DFT results

Compound & Space group & Theory & Average volume per atom [Å3/atom] & observed \\
\hline
Cu1 K1 O12 U2 V2 & P2_1/c & r²SCAN & 18.2 & - \\
H2Si2O3 & Ccc2 & r2SCAN+D4 & 13.1 & H2Si2O3 (R-3): volume = 12.80 Å³/atom (29 K, diffraction) \\